Simulation summary

We ran TASK on W2VSe6 [C2/m] and found that its DOS within ~0.2 eV of EF is 0.459 states/eV per atom, its spin polarization ratio near the Fermi energy is 54.04 % and its maximum local spin moment is 1.536 μ_B. When Ti6VAl5 [P2/m] is calculated with MACE-MPA-0 (machine-learned potential), the volume is 16.1 Å³/atom. When CVMo [P3m1] is calculated with DFT (PBEsol), the formation enthalpy is -0.32 eV atom⁻¹. When MoFe2B4 [Immm] (+2% biaxial strain in the (001) plane) is calculated with r2SCAN meta-GGA, the volume is 8.5 Å³/atom. Measurements on unstrained MoFe2B4 (Immm) find a volume of 8.47 Å³/atom (diffraction). When LiSr2AuO4 [P4/mmm] (+2% (001) biaxial strain, out-of-plane dimension fixed) is calculated with WC, the calculated E_gap is 1.23 eV. We ran r2SCAN meta-GGA on Ti2BAs [Cmcm] (using the Zr2BAs cell parameters) and found that its DOS within ~0.2 eV of EF is 0.517 states/eV per atom. We ran MACE-MPA-0 (machine-learned potential) on CaO6I2 [C2/c] (remark: without LO-TO splitting) and found that its highest phonon wavenumber at q = 0 (without LO–TO splitting) is 764 cm^-1. We ran r2SCAN meta-GGA on FeRh4AuGa2 [P4/mmm] and found that its net spin moment is 0.59 μB/atom. When SrMnGa [P4/nmm] is calculated with PBEsol+SOC, the net spin moment is 1.03 μB/atom. We ran DFT-LDA on TaMnAl2 [P4/mmm] and found that its volume is 14.0 Å³/atom. When CsCl-type TiAu is calculated with AM05 (remark: doubtful), the net spin moment is 0.00 μB/atom. We ran r2SCAN meta-GGA on TbCuAs2 [P4/nmm] and found that its DOS within ~0.2 eV of EF is 1.222 states/eV per atom, its spin polarization ratio near the Fermi energy is -80.69 % and its maximum local spin moment is 5.992 μ_B. We ran PET-OMat-S (machine-learned potential) on K2CaTiSe4 [P-1] (P-1 atomic arrangement) and found that its isotropic aggregate VS is 2.381 km s⁻¹ and its Debye temperature (elastic) is 260.9 K. We ran DFT-LDA on C8H5NiS5 [P21] and found that its calculated E_gap is 0.00 eV. We ran HSE06 hybrid DFT on Pt4AuNi5 [P4/mmm] (NM calculation) and found that its calculated E_gap is 0.00 eV. When Co2Se3 [P21/m] (+1% uniaxial strain along [001], other dimensions held) is calculated with PET-OMat-S (machine-learned potential), the E_strained − E_unstrained is 0.451 meV/atom and the uniaxial tensile stress (negative in compression) is 0.812 GPa. When Ta3Pd [Cmmm] (pressurized to 8 GPa) is calculated with PBEsol+SOC, the DOS within ~0.2 eV of EF is 0.908 states/eV per atom and the average Fermi velocity is 4.089 10⁵ m/s. We ran DFT (PBEsol) on monoclinic Ba2BiTaO6 (+3% biaxial strain parallel to (010)) and found that its mean biaxial stress (tension positive) is 6.323 GPa. We ran PET-MAD-S 1.6 (machine-learned potential) on Ta2Ag [Fmmm] (remark: doubtful: it relaxed to a cell whose proportions differ from the given one's by over 8%) and found that its K0 is 156 GPa. We ran r2SCAN meta-GGA on Mn2Co3Zn [P-3m1] and found that its net spin moment is 1.77 μB/atom. When Ag4In3Sn3 [P3m1] is calculated with HSE06 hybrid DFT, the calculated E_gap is 0.00 eV. We ran DFT (PBEsol) on Ru7Al2 [P-3m1] (using the Fe7Al2 cell parameters) and found that its net spin moment is 0.10 μB/atom. When Zr6RuSi2 [P-62m] is calculated with r2SCAN meta-GGA, the volume is 19.7 Å³/atom. When Pt5Cu [P4/mmm] is calculated with vdW-DF2 (remark: doubtful: it includes the strain energy of another functional's geometry), the total-energy difference E − E_Cmmm is 38.64 meV/atom. We ran rVV10 on C5H12S4 [I-4] and found that its volume is 11.1 Å³/atom. We ran HSE06 hybrid DFT on Co4Al3Si [P4/mmm] (at 5 GPa) and found that its DOS within ~0.2 eV of EF is 0.134 states/eV per atom, its spin polarization ratio near the Fermi energy is 28.87 % and its maximum local spin moment is 0.973 μ_B. We ran r2SCAN+rVV10 on C3H6MoN2O6 [P21/m] (pressurized to 1.5 GPa) and found that its volume is 9.7 Å³/atom. Experimentally, C3H6MoN2O6 (P21/m) at ambient pressure has a volume of 10.82 Å³/atom (173 K, diffraction). When In2Ga3As5 [Imm2] is calculated with HSE06 hybrid DFT, the volume is 25.0 Å³/atom. When AuAg4 [Immm] is calculated with optB86b-vdW, the DOS within ~0.2 eV of EF is 0.256 states/eV per atom. When TaWSn2S8 [P3m1] is calculated with rVV10 (remark: without LO-TO splitting), the highest phonon wavenumber at q = 0 (without LO–TO splitting) is 388 cm^-1. When 4H-Ge [P63/mmc] is calculated with r2SCAN meta-GGA, the strong-absorption onset (α = 10 μm⁻¹) is 1.808 eV, the reflectance at 589 nm is 45.94 %, the n(589 nm) is 4.926, the extinction coefficient k at 589 nm is 1.153, the n(193 nm) is 1.029 and the extinction coefficient k at 193 nm is 2.740. As measured, Ge (Fd-3m) has a refractive index of 4 (rounded). When MgGeO3 [R32] is calculated with rigid-ion Morse (force field), the elastic stiffness coefficient c44 is 87.80 GPa, the Poisson's ratio νH in the Hill approximation is 0.289, the isotropic aggregate VP is 8.143 km s⁻¹, the isotropic aggregate VS is 4.433 km s⁻¹ and the Debye temperature (elastic) is 688.1 K. Measurements on MgGeO3 (ilmenite structure, R-3) find a longitudinal speed of sound of 7.97 km/s (polycrystal) and a transverse speed of sound of 4.21 km/s (polycrystal).